{"compound": "9R Li", "space_group": "R-3m", "system": "(0001) surface, 14.9 Å film", "method": "BLYP", "E_vac − E_F [eV]": 2.8, "measured": "Li (Im-3m): work function 2.93 eV"}
{"compound": "TiTa₄W₅(110) surface", "space_group": "P4/mmm, #123", "system": "6.8 Å slab", "method": "HSE06", "E_vac − E_F [eV]": 5.0}
{"compound": "Mg₂YAu₂(100) surface", "space_group": "I4/mmm, #139", "system": "4.0 Å slab", "method": "WC", "E_vac − E_F [eV]": 3.3}
{"compound": "CoAlGe(100) surface", "space_group": "P4/nmm, #129", "system": "9.7 Å slab", "method": "r2SCAN", "E_vac − E_F [eV]": 4.8}
{"compound": "WMoSiGe₃(010) surface", "space_group": "Cm, #8", "system": "9.8 Å slab", "method": "PBEsol", "E_vac − E_F [eV]": 4.8}
{"compound": "Hf₂N (dihafnium nitride)", "space_group": "Pnnm, #58", "system": "(010)-oriented surface, 5.4 Å slab", "method": "PBEsol", "E_vac − E_F [eV]": 3.7}
{"compound": "Sc₂Co₂Zn(100) surface", "space_group": "Immm, #71", "system": "5.9 Å slab", "method": "MGGAC", "E_vac − E_F [eV]": 4.1}
{"compound": "KEuPdO₃(100) surface", "space_group": "C2/m, #12", "system": "12.6 Å slab", "method": "PBEsol", "E_vac − E_F [eV]": 3.0}
{"compound": "HfB₂ (hafnium diboride)", "system": "(101̄1)-cut slab, ~15 Å thick, outermost Hf replaced by Ti", "method": "r2SCAN", "E_vac − E_F [eV]": 4.7}
{"compound": "TaVSi", "space_group": "Pnma", "system": "(001) surface, 15.7 Å film", "method": "PBEsol", "E_vac − E_F [eV]": 4.5}
{"compound": "NbRh₂Al₃(110) surface", "space_group": "P4/mmm, #123", "system": "6.2 Å slab", "method": "HSEsol+SOC", "E_vac − E_F [eV]": 4.5}
{"compound": "Sc₅RhGa₄(110) surface", "space_group": "P4/mmm, #123", "system": "4.7 Å slab", "method": "HSE06", "E_vac − E_F [eV]": 3.7}